When CoP in Pnma is calculated with BLYP, the shear modulus (isotropic average) is 87.9 GPa, the polycrystalline elastic modulus E is 221 GPa, the Poisson's ratio (polycrystalline average) is 0.258, the C11 is 277 GPa, the C12 is 102 GPa and the C13 is 95.4 GPa. When frankdicksonite (barium fluoride) is calculated with SCAN, the shear modulus (isotropic average) is 25.0 GPa, the polycrystalline elastic modulus E is 66.2 GPa, the Poisson's ratio (polycrystalline average) is 0.322, the C11 is 94.4 GPa, the C12 is 46.0 GPa and the C13 is 46.0 GPa. As measured, BaF2 (Fm-3m) has a shear modulus of 25.2 GPa (295 K, Hill average of single-crystal elastic constants), a Young's modulus of 66.03 GPa (surface modulus of uncoated optical substrate), a Poisson's ratio of 0.31 (cubic, 293 K, polycrystal average from single-crystal data), a C11 of 90.7 GPa (293 K) and a C12 of 40.02 GPa (cubic, single crystal, 298 K). When szomolnokite (FeSO₄·H₂O) in C2/c is calculated with PBE+U, the shear modulus (isotropic average) is 23.7 GPa, the polycrystalline elastic modulus E is 60.5 GPa, the Poisson's ratio (polycrystalline average) is 0.278, the C11 is 111 GPa, the C12 is 51.1 GPa and the C13 is 27.4 GPa. We ran optB86b-vdW on 211 MAX phase Ta₂AlC and found that its shear modulus (isotropic average) is 125 GPa, its polycrystalline elastic modulus E is 311 GPa, its Poisson's ratio (polycrystalline average) is 0.241, its C11 is 346 GPa, its C12 is 120 GPa and its C13 is 134 GPa. Experiment gives it a shear modulus of 121 GPa (polycrystal, experiment), a Young's modulus of 292 GPa (polycrystal, experiment) and a Poisson's ratio of 0.2 (211 MAX phase). When Fe7C3 in Pnma is calculated with B3LYP (remark: it relaxed far from the starting structure; perhaps far from converged in the k-mesh), the shear modulus (isotropic average) is 68.8 GPa, the polycrystalline elastic modulus E is 179 GPa, the Poisson's ratio (polycrystalline average) is 0.297, the C11 is 173 GPa, the C12 is 83.5 GPa and the C13 is 115 GPa. We ran r2SCAN+D3 on wurtzite zinc sulphide in P6₃mc and found that its shear modulus (isotropic average) is 35.2 GPa, its polycrystalline elastic modulus E is 92.4 GPa, its Poisson's ratio (polycrystalline average) is 0.310, its C11 is 131 GPa, its C12 is 61.9 GPa and its C13 is 47.4 GPa. Experimentally, ZnS (P63mc) has a shear modulus of 33.3 GPa (single crystal), a Young's modulus of 87.3 GPa (single crystal), a Poisson's ratio of 0.31 (single crystal), a C11 of 131.2 GPa, a C12 of 59 GPa (single crystal, ultrasonic) and a C13 of 45 GPa (wurtzite (2H), single crystal, 298 K). We ran BLYP on cubic rubidium borohydride in F-43m and found that its shear modulus (isotropic average) is 6.27 GPa, its polycrystalline elastic modulus E is 15.7 GPa, its Poisson's ratio (polycrystalline average) is 0.252, its C11 is 21.9 GPa, its C12 is 4.8 GPa and its C13 is 4.8 GPa. We ran r2SCANh on rhombohedral antimony(III) telluride in R-3m and found that its shear modulus (isotropic average) is 12.9 GPa, its polycrystalline elastic modulus E is 32.2 GPa, its Poisson's ratio (polycrystalline average) is 0.251, its C11 is 70.5 GPa, its C12 is 18.6 GPa and its C13 is 10.3 GPa. When it is measured, the shear modulus is 18 GPa (polycrystal, 300 K, resonant ultrasound) and the Young's modulus is 45 GPa (polycrystal, 300 K, resonant ultrasound). When Zr3Al in Pm-3m is calculated with r2SCAN, the shear modulus (isotropic average) is 59.1 GPa, the polycrystalline elastic modulus E is 149 GPa, the Poisson's ratio (polycrystalline average) is 0.258, the C11 is 153 GPa, the C12 is 76.8 GPa and the C13 is 76.8 GPa. Measurements on it find a Young's modulus of 135 GPa (L1_2). When EuF2 in Fm-3m is calculated with vdW-DF3-opt2, the shear modulus (isotropic average) is 30.7 GPa, the polycrystalline elastic modulus E is 80.9 GPa, the Poisson's ratio (polycrystalline average) is 0.319, the C11 is 117 GPa, the C12 is 52.8 GPa and the C13 is 52.8 GPa. As measured, it has a shear modulus of 30.79 GPa (fluorite, single crystal, 300 K, Hill average of single-crystal constants, ultrasonic pulse), a Poisson's ratio of 0.294 (fluorite, 300 K, Hill average, ultrasonic pulse), a C11 of 107.4 GPa (fluorite, single crystal, 300 K, ultrasonic) and a C12 of 43.4 GPa (fluorite, single crystal, 300 K, ultrasonic). When A15 V3Ge in Pm-3n is calculated with vdW-DF-cx, the shear modulus (isotropic average) is 47.7 GPa, the polycrystalline elastic modulus E is 133 GPa, the Poisson's ratio (polycrystalline average) is 0.389, the C11 is 253 GPa, the C12 is 173 GPa and the C13 is 173 GPa. Experiment gives V3Ge (Pm-3n) a C11 of 286.6 GPa (A15, single crystal, 77 K) and a C12 of 113.3 GPa (A15, single crystal, 77 K). We ran r2SCAN on gray antimony (Sb) and found that its shear modulus (isotropic average) is 24.7 GPa, its polycrystalline elastic modulus E is 59.7 GPa, its C11 is 97.1 GPa, its C12 is 25.6 GPa, its C13 is 19.3 GPa and its C33 is 31.9 GPa. In experiments on Sb (R-3m), the shear modulus is 20 GPa (trigonal), the Young's modulus is 78.5 GPa (A7), the C11 is 99 GPa (rhombohedral A7, single crystal), the C12 is 32.2 GPa (α-As type), the C13 is 29.2 GPa (single crystal, 295 K) and the C33 is 44.9 GPa (α-As type). We ran PBE+D3 on PdH in Fm-3m and found that its shear modulus (isotropic average) is 47.4 GPa, its polycrystalline elastic modulus E is 131 GPa, its Poisson's ratio (polycrystalline average) is 0.386, its C11 is 229 GPa, its C12 is 173 GPa and its C13 is 173 GPa. When AlTi₄N₃ MAX phase is calculated with revTPSS, the shear modulus (isotropic average) is 160 GPa, the polycrystalline elastic modulus E is 382 GPa, the Poisson's ratio (polycrystalline average) is 0.195, the C11 is 425 GPa, the C12 is 108 GPa and the C13 is 109 GPa. When AlTi4N3 (P63/mmc) is measured, the shear modulus is 127 GPa (polycrystal, 295 K, ultrasonic pulse-echo), the Young's modulus is 310 GPa (polycrystal, 295 K, ultrasonic pulse-echo) and the Poisson's ratio is 0.22. We ran LDA on RhAs3 in Im-3 and found that its shear modulus (isotropic average) is 82.3 GPa, its polycrystalline elastic modulus E is 206 GPa, its Poisson's ratio (polycrystalline average) is 0.252, its C11 is 259 GPa, its C12 is 78.6 GPa and its C13 is 78.6 GPa. When zinc-blende ZnSe is calculated with PBE, the shear modulus (isotropic average) is 27.3 GPa, the polycrystalline elastic modulus E is 70.6 GPa, the Poisson's ratio (polycrystalline average) is 0.292, the C11 is 79.7 GPa, the C12 is 45.1 GPa and the C13 is 45.1 GPa. Measurements on it find a shear modulus of 28.9 GPa (polycrystal, ultrasonic pulse-echo overlap), a Young's modulus of 70.3 GPa (polycrystal, CVD material), a Poisson's ratio of 0.28 (sphalerite, CVD material), a C11 of 88.3 GPa (average of literature data) and a C12 of 49.8 GPa (cubic).